Task: estimate the PBEsol result for GeSi4Sn (0 1 0) (#44) (12.0 Å thick hydrogen-passivated film).
Answer: valence band maximum below the vacuum level 4.1 eV

Q: What does r2SCAN+rVV10 give for Br3Cl3Cs2Ti (11-20) (#160) (slab thickness = 7.4 Å)?
A: The EA is 4.6 eV.

Task: estimate the PBE+D3(BJ) result for a Bi dopant on a Se site in ordered W0.5Mo0.5S1.75Se0.25 (#156) (1 out of 4).
Answer: lattice constant a 3.167 Å, cell length c 24.61 Å, average bond length at the dopant site (3 nearest neighbors) 2.865 Å and atomic volume change ΔΩ/Ω0 1.065 %

Q: What does PBEsol give for the (1 0 1) surface of Bi2O2Se (bismuth oxyselenide) (#139) (slab thickness = 7.4 Å)?
A: The surface energy per unit area is 0.5 J m-2.

Q: What does PBEsol give for wurtzite indium(III) nitride (10-10) (#186) (slab thickness = 12.3 Å)?
A: The valence band maximum below the vacuum level is 5.2 eV.

In the lab, NbN (P63/mmc) shows a volume of 10.55 Å³/atom (diffraction).
Q: What does PBEsol give for delta′-niobium mononitride?
A: The volume per atom is 10 Å3/atom.

Task: estimate the HSE06@PBE result for the (100) surface of Ga2AlAs3 (Imm2) (6.1 Å film).
Answer: calculated Eg^dir 1.492 eV

Q: What does PBE give for a Ge dopant on a P site (next to 1 B) in B2GaP3 (#156) (1 out of 12) (remark: doubtful: it includes the strain energy of another functional's geometry)?
A: The ΔE_sub is 1.2 eV.

Q: What does HSE06@PBE give for a (001) film of SiO2 (about 9 Å thick, with Se for the outermost O)?
A: The calculated Eg^dir is 3.587 eV.

In the lab, bulk AgAlTe2 (chalcopyrite, I-42d) shows a band gap of 2.27 eV (300 K).
Q: What does PBE give for the (11-20) surface of AgAlTe2 (silver aluminium telluride) (#166) (slab thickness = 6.1 Å)?
A: The calculated band-gap energy is 0.0 eV.

Q: What does PET-OMat-S (machine-learned potential) give for a Ga dopant on a Hg site in AlHgInS2Se2 (#5) (1 out of 5)?
A: The ΔE_sub is -0.7 eV.

Task: estimate the r²SCAN result for a S dopant on a Sb site in AlInNSb (#160) (1 out of 7).
Answer: N(E) within ~0.4 eV of EF 0.169 states/eV per atom

Task: estimate the PBE+D3(BJ) result for Sn7Ge (P-43m).
Answer: N(E) within ~0.4 eV of EF 0.101 states/eV per atom

Task: estimate the r²SCAN result for ullmannite-type PdSbTe.
Answer: N(E) within ~0.4 eV of EF 0.426 states/eV per atom

Q: What does PBE give for B substituting for Si (site 2 of 7) in Ge3Si7 (Cm) (1 in 21) (remark: doubtful: it includes the strain energy of another functional's geometry)?
A: The ΔE_sub is 0.9 eV.

Q: What does PBEsol give for a (010)-oriented slab of Pt3Sc2Si2 (about 9 Å thick, with lutetium in place of the outermost scandium)?
A: The calculated band-gap energy is 0.0 eV.

Task: estimate the PBEsol+D3(BJ) result for the (1 1 0) surface of metacinnabar (mercuric sulfide) (slab thickness = 8.3 Å).
Answer: EA 4.7 eV

Q: What does rev-vdW-DF2 give for Br substituting for Te in PtTe (R-3m) (1 in 14)?
A: The ΔE_sub is 0.2 eV.

In the lab, SnO2 (P42/mnm) shows a band gap of 3.6 eV (bulk).
Q: What does PBEsol give for rutile stannic oxide?
A: The calculated band-gap energy is 0.6 eV.

Q: What does PET-OMAD-S (machine-learned potential) give for wurtzite boron nitride (11-20) (slab thickness = 12.8 Å)?
A: The surface energy per unit area is 2.5 J m-2.

Q: What does LDA give for Y2InAlO6 (R3)?
A: The conduction-band effective mass is 0.42 m_e.

Task: estimate the rSCAN result for a nanosheet of CdCl2 (cadmium(II) chloride) (#166) (layer count 3).
Answer: valence band maximum below the vacuum level 8.4 eV

Task: estimate the PBE result for ordered Ga0.8Al0.2As0.2P0.4Sb0.4 (#8).
Answer: ΔEf -0.3 eV atom⁻¹

Task: estimate the PBE result for the (10-10) surface of niccolite (nickel monoarsenide) (slab thickness = 12.6 Å).
Answer: surface energy per unit area 0.8 J m-2